Calculated properties

Within DFT (PBEsol), Ag2NiGeSe4 (I-4) (spins alternating (110) planes) is found to have a cell volume per atom of 22.9 Å³ per atom. Within MS1, CdSiP2 chalcopyrite is found to have a cell volume per atom of 21.3 Å³ per atom. pre-perovskite PbTiO3 (I4/m) was studied in DFT (PBEsol), where its cell volume per atom equals 14.5 Å³ per atom. In the lab, PbTiO3 (I4/m) shows a volume of 14.65 Å³/atom (293 K, diffraction). ordered W0.5Mo0.5PAs (#8) (+0.75% biaxial strain in the (010) plane) was studied in r2SCAN meta-GGA, where its cell volume per atom equals 16.0 Å³ per atom. Within DFT (PBEsol), MoRu2 (#12) (+3% uniaxial strain along [100]) is found to have a cell volume per atom of 14.2 Å³ per atom. Within r2SCAN meta-GGA, Cu4Ni (#139) is found to have a cell volume per atom of 11.2 Å³ per atom. Sc3AuIn2 (P4/mmm) was studied in DFT (PBEsol), where its cell volume per atom equals 20.8 Å³ per atom. Within r2SCAN meta-GGA, ScRh4Ga3 (R-3m) is found to have a cell volume per atom of 14.1 Å³ per atom. Hf5C4S (#166) was studied in r2SCAN meta-GGA, where its cell volume per atom equals 13.5 Å³ per atom. Within DFT (PBEsol), Mg6MnAs2 (#189) is found to have a cell volume per atom of 19.7 Å³ per atom. Li4OBr2 (#139) (-1% biaxial strain in the (110) plane) was studied in PET-OMat-S (machine-learned potential), where its cell volume per atom equals 15.1 Å³ per atom. Within CHGNet 0.3.0+D3(BJ) (machine-learned potential), Bi2Se2Te (#160) (+3% biaxial strain in the (0001) plane) (remark: doubtful: it relaxed to a cell whose proportions differ from the given one's by over 8%) is found to have a cell volume per atom of 29.5 Å³ per atom. When unstrained Bi2Se2Te (R-3m) is measured, the volume is 29.43 Å³/atom (diffraction). Cu2HgSnSSe3 (#8) was studied in PET-OMat-S+D3(BJ) (machine-learned potential), where its cell volume per atom equals 23.5 Å³ per atom. In2B2Sb3As (#156) was studied in r²SCAN+rVV10, where its cell volume per atom equals 24.3 Å³ per atom. Within vdW-DF3-opt2, ZrSe2 (#166) is found to have a cell volume per atom of 25.9 Å³ per atom. Mn2Rh3P (#164) was studied in vdW-DF-C09, where its cell volume per atom equals 13.2 Å³ per atom. Within r2SCAN meta-GGA, ordered Ta0.2Nb0.8N (#166) is found to have a cell volume per atom of 10.7 Å³ per atom. Within rVV10, C4H12P10S8 (#2) is found to have a cell volume per atom of 16.5 Å³ per atom. Sc2GeSe4 (Fd-3m) was studied in DFT-LDA, where its cell volume per atom equals 24.7 Å³ per atom. Within SOGGA, CdZr3C2 (P63/mmc) is found to have a cell volume per atom of 16.1 Å³ per atom. Within AM05, BeAu2SiTe4 (#121) is found to have a cell volume per atom of 27.3 Å³ per atom. CsCaSbCl6 (#149) (+0.5% biaxial strain in the (0001) plane) was studied in r2SCAN meta-GGA, where its cell volume per atom equals 36.8 Å³ per atom. ordered CdSe0.5Te0.5 (#115) was studied in PET-MAD-S 1.6+D3(BJ) (machine-learned potential), where its cell volume per atom equals 31.4 Å³ per atom. GeTe (#221) was studied in OFR2, where its cell volume per atom equals 23.7 Å³ per atom. In the lab, GeTe (Fm-3m) shows a volume of 27.16 Å³/atom (diffraction). Within DFT (PBEsol), Cu2CrGeSe4 (#121) (-3% biaxial strain in the (001) plane) is found to have a cell volume per atom of 21.4 Å³ per atom. Ti3PbO (#221) was studied in r2SCAN meta-GGA (remark: doubtful), where its cell volume per atom equals 15.5 Å³ per atom. Within r2SCAN meta-GGA, Ti2Pd3NiGe3 (Amm2) (-1.5% biaxial strain in the (001) plane) is found to have a cell volume per atom of 14.9 Å³ per atom. C10H8N2 (#14) (at 4.5 GPa) was studied in rVV10, where its cell volume per atom equals 8.3 Å³ per atom. As measured, C10H8N2 (P21/c) at ambient pressure has a volume of 10.67 Å³/atom (100 K, diffraction). Within vdW-DF-C09, Zn2Cd2SSe2Te (Amm2) is found to have a cell volume per atom of 26.2 Å³ per atom. Hf3Sn (Pm-3m) was studied in DFT-LDA, where its cell volume per atom equals 20.3 Å³ per atom. C6Cl6 (P21/c) was studied in r²SCAN+D3(BJ)-ATM, where its cell volume per atom equals 18.8 Å³ per atom. FeMg6Ge2 (#189) (-1.5% biaxial strain in the (11-20) plane) was studied in DFT (PBEsol), where its cell volume per atom equals 17.9 Å³ per atom.